Formula, Symmetry, Case, Functional, Result, measured
ordered NiSe0.5Te0.5, "P-3m1, #164", on the lattice of Cr2SeTe, PBEsol, spin polarisation of the electronic states near the Fermi level 1.74 %; largest local magnetic moment (spin contribution) 0.307 Bohr magnetons, -
CsCdI2Br, "Fmmm, #69", -, LDA, calculated energy band gap 1.06 eV, -
Sr2ZrPbO6, "Amm2, #38", -, vdW-DF, directionally averaged hole effective mass (harmonic mean) 1.874 m₀, -
Mo, Im-3m, -, PBEsol, atomic volume 15.3 Å^3/atom, volume 15.57 Å³/atom (diffraction)